Simulation summary

Q: What does DFT-r2SCAN give for Y4FeZn (C2/c, No. 15)?
A: The B_0 is 47 GPa.

Task: estimate the r2SCAN+rVV10 result for C15H12BrNO (P21, No. 4).
Answer: m_e* at 4° from a 6.4 mₑ, electron effective mass m_e* along the b direction 26 mₑ and electron mass 4° off the ab-plane normal 46 mₑ

Q: What does DFT-r2SCAN give for Sr3Cu2 (R-3, No. 148)?
A: The DOS at the Fermi level is 0.61 per eV per atom.

Task: estimate the DFT-r2SCAN result for Ti4IrZn (P4/mmm, No. 123).
Answer: Zn-site V_zz -1.71 ×10²¹ V/m², quadrupole asymmetry parameter for zinc 0.00, unsigned quadrupole coupling constant (QCC) of Zn 5.05 MHz and Zn NQR frequency ν_NQR (highest line) 1.51 MHz

Task: estimate the DFT-r2SCAN result for LaSc4Zn5 (P4/mmm, No. 123).
Answer: C11 99.9 GPa, C12 53.7 GPa, C13 61.4 GPa, C33 108 GPa, C44 57.3 GPa and C66 69.3 GPa

Q: What does r2SCAN+U give for KPb2NpBr8 (P2/m, No. 10)?
A: The total magnetic moment per atom is 0.33 Bohr magnetons per atom.

Q: What does DFT-r2SCAN give for TaV2P (Cmcm)?
A: The shear modulus of elasticity is 120 GPa, the elastic modulus is 307 GPa, the Poisson's ratio is 0.27, the mass density is 9.39 g/cm³, the hydrostatic bulk modulus is 227 GPa and the universal anisotropy factor A_U is 0.05.

Q: What does r2SCAN+U give for SrV3O8 (C2/m, No. 12)?
A: The 300 K effective density of valence-band states N_V is 5.8e+20 per cm³, the splitting between the top valence band and the next same-spin band is 1.02 eV and the energy distance to the opposite-spin VBM is 1.09 eV.

Task: estimate the DFT-r2SCAN result for AuSe2 (P21/m, No. 11).
Answer: average Bader volume of Au 23.4 Å³ and average Bader volume of Se 24.3 Å³

Task: estimate the DFT-r2SCAN result for La2AcGaN4 (Cmcm, No. 63).
Answer: La-site V_zz 1.79 ×10²¹ V/m², quadrupole asymmetry parameter for lanthanum 0.66, unsigned quadrupole coupling constant (QCC) of La 8.91 MHz, La NQR frequency ν_NQR (highest line) 1.82 MHz, Ga-site V_zz -8.74 ×10²¹ V/m² and quadrupole asymmetry parameter for gallium 0.66

Task: estimate the DFT-r2SCAN result for K3ScU2O9 (P-3m1, No. 164).
Answer: energy above the hull (EAH) 6 meV/atom, atomization energy per atom 5.97 eV atom⁻¹, mass density 5.85 g/cm³ and formation energy per atom including spin-orbit coupling -3.130 eV atom⁻¹

Task: estimate the DFT-r2SCAN result for BaRh12B6 (R-3m, No. 166).
Answer: ρλ figure of merit along the worst transport axis 15.4 ×10⁻¹⁶ Ω m²

Q: What does DFT-r2SCAN give for HfNiAl4 (Cmcm, No. 63)?
A: The Hf 5d orbital occupancy per atom is 3.2, the hafnium 5d band centre (filled states only, Fermi level at zero) is -2.70 eV, the Ni 3d orbital occupancy per atom is 8.9, the nickel 3d band centre (filled states only, Fermi level at zero) is -3.00 eV, the Al 3p orbital occupancy per atom is 2.2 and the aluminum 3p band centre (filled states only, Fermi level at zero) is -4.23 eV.

Q: What does r2SCAN+U give for PuTiF6 (P-1, No. 2)?
A: The Pu 6d orbital occupancy per atom is 0.8, the plutonium 6d band centre (filled states only, valence band top at zero) is -6.34 eV, the Pu 5f orbital occupancy per atom is 5.2, the plutonium 5f band centre (filled states only, valence band top at zero) is -0.82 eV, the Ti 3d orbital occupancy per atom is 1.9 and the titanium 3d band centre (filled states only, valence band top at zero) is -3.65 eV.

Q: What does DFT-r2SCAN give for Ni3InSn5 (P6/mmm, No. 191)?
A: The density of states at the Fermi level with spin-orbit coupling is 0.62 per eV per atom.

Task: estimate the DFT-r2SCAN result for Ti6In2S (P-62m, No. 189).
Answer: C11 172 GPa, C12 75.3 GPa, C13 102 GPa, C33 149 GPa and C44 75.9 GPa

Task: estimate the DFT-r2SCAN result for Sr4Ru4O11 (P1, No. 1).
Answer: Ru 4d orbital occupancy per atom 6.1, ruthenium 4d band centre (filled states only, Fermi level at zero) -3.79 eV, O 2p orbital occupancy per atom 5.0 and oxygen 2p band centre (filled states only, Fermi level at zero) -4.60 eV

Task: estimate the r2SCAN+rVV10 result for K3AsSe3 (P213).
Answer: CBM effective mass 8.50 mₑ

Q: What does DFT-HSE06 give for Zn2(TeO3)Cl2 (Pccn, No. 56)?
A: The theoretical minimum direct band gap is 5.11 eV, the theoretical band gap in the presence of spin-orbit coupling is 5.00 eV and the theoretical E_g^dir (with SOC) is 5.04 eV.

Task: estimate the r2SCAN+rVV10 result for CeAg3Br8 (R-3m, No. 166).
Answer: average Bader volume of Ag 18.8 Å³, average Bader volume of Ce 18.7 Å³ and average Bader volume of Br 33.8 Å³

Task: estimate the DFT-r2SCAN result for Sc4TaRh5 (P4/mmm).
Answer: unscreened intraband plasma energy 4.14 eV, smallest principal Drude plasma energy ħω_p 3.77 eV, lowest plasmon energy 11.65 eV, negative of the ratio of the real to the imaginary part of the permittivity at 633 nm 0.36, solar absorptance of an opaque sample 41 % and T_lum (film thickness 10 nm) 43 %

Task: estimate the DFT-r2SCAN result for NbCr2P (Cmcm).
Answer: average Bader volume of Nb 15.1 Å³, average Bader volume of Cr 11.9 Å³ and average Bader volume of P 16.6 Å³

Q: What does r2SCAN+rVV10 give for Ca5As8 (C2/m, No. 12)?
A: The B_0 is 50 GPa.

Task: estimate the DFT-r2SCAN result for Ni6AuZn5 (P2/m, No. 10).
Answer: minimum Ni–Zn interatomic distance 2.45 Å and minimum Ni–Au interatomic distance 2.56 Å

Q: What does DFT-r2SCAN give for La5MgCu4 (P4/mmm, No. 123)?
A: The La 5d orbital occupancy per atom is 2.4, the lanthanum 5d band centre (filled states only, Fermi level at zero) is -1.74 eV, the La 4f orbital occupancy per atom is 0.2, the lanthanum 4f band centre (filled states only, Fermi level at zero) is -1.32 eV, the Cu 3d orbital occupancy per atom is 9.7 and the copper 3d band centre (filled states only, Fermi level at zero) is -3.04 eV.

Task: estimate the DFT-r2SCAN result for Y2RhSi (Amm2).
Answer: B_0 90 GPa

Q: What does r2SCAN+rVV10 give for Cs3U2NpSe9 (P-3m1, No. 164)?
A: The volume per atom is 32.8 Å^3/atom.

Task: estimate the DFT-r2SCAN result for SrPd2Ga4 (Pnma, No. 62).
Answer: volume per atom 19.1 Å^3/atom

Task: estimate the DFT-HSE06 result for C10H8N2S2 (C2221, No. 20).
Answer: theoretical bandgap 4.54 eV

Q: What does DFT-r2SCAN give for Cs3CaZn2F9 (P-3m1, No. 164)?
A: The minimum Zn–F interatomic distance is 2.06 Å, the minimum Ca–F interatomic distance is 2.28 Å and the minimum Cs–F interatomic distance is 3.02 Å.

Q: What does r2SCAN+U give for La2NiGeO6 (P21/c, No. 14)?
A: The conduction-band effective mass normal to the (001) plane is 1.6 mₑ, the electron effective mass m_e* along the a direction is 2.9 mₑ and the electron effective mass m_e* along the b direction is 2.9 mₑ.

Experiment gives SrIrO3 (Pnma) a bulk modulus of 187.1 GPa.
Q: What does DFT-r2SCAN give for 6H-SrIrO3?
A: The logarithmic derivative of the magnetic moment with respect to volume is 0.05 and the hydrostatic bulk modulus is 139 GPa.